{"formula": "GaAl2As3", "sg": "P3m1", "case": "+1% biaxial strain in the (0001) plane", "xc": "r2SCAN meta-GGA", "energy relative to the unstrained cell [meV/atom]": 2.411, "mean in-plane stress, positive in tension [GPa]": 1.663}
{"formula": "ordered LiTa0.5Nb0.5O3", "sg": "R3, no. 146", "xc": "revPBE", "volume [Å³/atom]": 11.2}
{"formula": "Pt2OTe", "case": "isolated sheet", "xc": "DFT (PBEsol)", "density of states within about 0.2 eV of the Fermi level [states/eV per atom]": 0.807}
{"formula": "ordered SrZr0.5Ti0.5O3", "sg": "Amm2, no. 38", "xc": "SevenNet-l3i5+D3(BJ) (machine-learned potential)", "bulk modulus [GPa]": 134}
{"formula": "c-boron nitride", "case": "(001) in-plane biaxial strain of +2%", "xc": "PBE+D4", "volume [Å³/atom]": 6.1, "measured": "unstrained BN (F-43m): volume 5.91 Å³/atom (diffraction)"}
{"formula": "ThTi2O6", "sg": "C2/c", "case": "+1% uniaxial strain along [010], other dimensions held", "xc": "DFT (PBEsol)", "lowest optical phonon at the zone centre (negative if imaginary) [cm⁻¹]": 76.71, "mean electronic relative permittivity": 5.762, "long-wavelength refractive index (mean over directions)": 2.400}
{"formula": "PtNiSi", "sg": "F-43m, no. 216", "case": "external pressure of 15 GPa", "xc": "PET-OMat-S (machine-learned potential)", "lowest optical phonon at the zone centre (negative if imaginary) [cm⁻¹]": 218.9}
{"formula": "α-silicon nitride", "case": "+1.6% [11-20] uniaxial strain", "xc": "PET-MAD-S 1.6 (machine-learned potential)", "volume [Å³/atom]": 10.5, "measured": "unstrained Si3N4 (P31c): volume 10.49 Å³/atom (diffraction)"}